DFT results

compound, symmetry, system, method, remark, result, lab value
ordered Sn0.5Ge0.5Se0.75Te0.25, P4/mmm, -, PBEsol, -, volume per atom 25.3 A^3/atom, -
rutile WO2, P4_2/mnm, +1.6% (001) biaxial strain, PBEsol, -, density of states within about 0.2 eV of the Fermi energy 0.277 states/eV per atom; elastic strain energy 11.55 meV per atom; average in-plane stress (σ_xx + σ_yy)/2 (tensile > 0) 10.69 GPa, -
Pt1 S1, P4_2/mmc, -0.75% (001) biaxial strain, r2SCAN, -, elastic strain energy 1.138 meV per atom; average in-plane stress (σ_xx + σ_yy)/2 (tensile > 0) -1.307 GPa, -
WOSe, P-6m2, -1.5% uniaxial strain along [0001], HSE06, "doubtful: the step to a band edge, which was taken from another method's bands, may not hold here", calculated electronic band gap 0.00 eV, -
β-NbNO, -, +1.5% (001) biaxial strain, HSE06@PBE, -, calculated electronic band gap 3.01 eV, NbNO (P21/c): band gap 2.1 eV (film)
Ta2O5, Cmmm, +1.6% uniaxial strain along [100], PBEsol, -, calculated direct band gap 2.667 eV, "unstrained Ta2O5 (Amm2): band gap 4.0 eV (powder, diffuse reflectance)"
Co1 Ge1 Pt1 Si1, P2_1, -, PBE, -, density of states within about 0.2 eV of the Fermi energy 0.531 states/eV per atom, -
Ir2 Mg1 Mn5, Amm2, -, PBE, doubtful, density of states within about 0.2 eV of the Fermi energy 1.050 states/eV per atom; spin polarization near E_F -31.34 %; largest local spin magnetic moment μ_spin 3.046 Bohr magnetons, -
Pd3 Si2, P-6m2, -, PBEsol, -, density of states within about 0.2 eV of the Fermi energy 0.469 states/eV per atom, -
ordered Cd0.5Zn0.5O, R3m, -1% (0001) biaxial strain, PBEsol, -, volume per atom 13.5 A^3/atom, -
Fe1 Pd1 Zn2, P4/mmm, -, r2SCAN, -, density of states within about 0.2 eV of the Fermi energy 0.376 states/eV per atom; mean Fermi velocity ⟨v_F⟩ 5.813 10⁵ m/s; spin polarization near E_F -36.99 %; largest local spin magnetic moment μ_spin 2.799 Bohr magnetons, -
Ba2TaSnO6, P4/mmm, -, SevenNet-0 (machine-learned potential), -, bulk modulus B_0 95 GPa, -
Al3 Cu1 Ir1, P3m1, -, LDA (VWN), -, density of states within about 0.2 eV of the Fermi energy 0.203 states/eV per atom, -
N3 Nb2 V4, C2/m, -, PBE, -, mean distance between the vanadium site and the 3 closest atoms 2.027 Å, -
ZnSiN2, R3m, -, PBEsol0, -, calculated direct band gap 2.676 eV, -
SnGeSSe, Pm, +3% biaxial strain in the (001) plane, rVV10, -, volume per atom 26.7 A^3/atom, -